Simulation summary

- Rb3Zn4As4I [P4/mmm, tetragonal]: r²SCAN room-temperature resistivity 38.1 μΩ-cm
- Ru2GeSi [P2_1, monoclinic]: HSE calculated minimum vertical gap between the valence and conduction bands 0.75 eV; vs experiment: RuSi0.5Ge0.5 (alloy, P213): band gap 0.2 eV (electrical transport)
- Sr2NiTiO5 [P4/mmm, tetragonal]: the Bethe-Salpeter equation (on r²SCAN's bands) Bethe-Salpeter binding energy Eb of the first singlet exciton 0.718 eV, energy spacing from the lowest singlet exciton (S1) to the first nondark one 718 meV, E(S1) − E(T1) 676.5 meV
- MgAlRhO4 [Imma, orthorhombic], temperature: 300, grain: 20: r²SCAN κL,c(300 K) from DFT (r2SCAN) + phonon BTE 45.52 W/(m K)
- NaGaTe2 [Pna2_1, orthorhombic]: r²SCAN max. k_t² 4.5 %, maximum longitudinal piezoelectric stress coefficient 0.33 C/m², highest e31,f of a substrate-clamped film 0.47 C/m², maximum piezoelectric voltage constant g33 342.3 mV m/N, max. harvester FoM e31,f²/ε 2.6 GPa, k²_max (thickness-shear mode) 9.2 %
- Li6SnGe [P4/mmm, tetragonal]: r²SCAN r2SCAN resistivity of a square wire of width 8 nm at room temperature 29.1 μΩ-cm
- InSnTe2 [R-3m, rhombohedral]: rev-vdW-DF2 total magnetic moment per atom 0.00 μB per atom
- sulfur(IV) fluoride (210) [Fdd2, orthorhombic]: r²SCAN+rVV10 surface energy γ 0.11 J/m2
- Li2ScAg11B4 [P-3m1], (0001) surface: r²SCAN surface energy γ 0.59 J/m2
- CaNb4O8 [Cm, monoclinic]: r²SCAN mass per unit volume 5.60 g cm⁻³, signed distance to the hull of all other phases (positive above) -8 meV per atom, cohesive energy Ec 6.76 eV atom⁻¹, DOS at the Fermi level 0.23 per eV per atom
- breathing pyrochlore CuInCr4S8, temperature: 300: Boltzmann equation in r²SCAN (remark: without scattering by spins) average lattice thermal conductivity at room temperature (r2SCAN) 12.5 W/(m K), worst-direction phonon thermal conductivity kph at room temperature (Boltzmann transport, r2SCAN) 12.47 W/(m K), highest-to-lowest directional ratio of lattice thermal conductivity κl at room temperature obtained by solving the BTE with r2SCAN force constants 1.00
- beta-NiB4O7: r²SCAN+U total magnetic moment per atom 0.00 μB per atom